Benchmark for monoclinic SiP2O7 (P21/c)

### Volume
| source | value | notes |
|---|---|---|
| experiment | 11.01 Å³/atom | diffraction |
| experiment | 10.88 Å³/atom | diffraction |
| r2SCAN | 10.88 Å³/atom | calculated |
| r²SCAN+rVV10 | 10.67 Å³/atom | calculated |